Computed values

Y3Tl [Pm-3m], +1.5% biaxial strain in the (111) plane, other dimensions held by DFT (LDA) (remark: without LO-TO splitting) → highest-frequency Γ mode without LO–TO splitting 174 cm^-1
In2SnTe [Pmn21] by AM05 (remark: doubtful: it includes the strain energy of another functional's geometry) → enthalpy of formation -0.09 eV atom⁻¹
Y2ScHf3Ir6 [Immm, orthorhombic] by DFT-HSE06 → theoretical band gap 0.00 eV
K2CdTiO4 [I-4, tetragonal] by MACE-MPA-0+D3(BJ) (machine-learned potential) → bulk modulus B 51 GPa
K2NiF4-type dicalcium germanate [I4/mmm, tetragonal], (100) in-plane biaxial strain of +1.5% by DFT-HSE06 → cell volume per atom 11.9 Å³/atom; vs observed: unstrained Ca2GeO4 (Pnma): volume = 14.46 Å³/atom (295 K, diffraction)
BaPbHf2O6 [Pmm2, orthorhombic] by DFT-r2SCAN → cell volume per atom 14.3 Å³/atom
Cd5Mg2Te7 [R3m, rhombohedral] by DFT-PBEsol → cell volume per atom 34.1 Å³/atom
CaNiSb2 [P4/nmm, tetragonal] by DFT-r2SCAN → cell volume per atom 23.5 Å³/atom